Calculated properties

In the lab, Ba2YInSe5 (Cmc21) shows a volume of 29.37 Å³/atom (153 K, diffraction). Within HSE06+D3, Ba2YInSe5 (Cmc21) is found to have a volume of 28 Å³/atom.

Measurements on YAlO3 (P63/mmc) find a volume of 12.34 Å³/atom (diffraction). Within r2SCANh, hexagonal yttrium orthoaluminate is found to have a volume of 12 Å³/atom.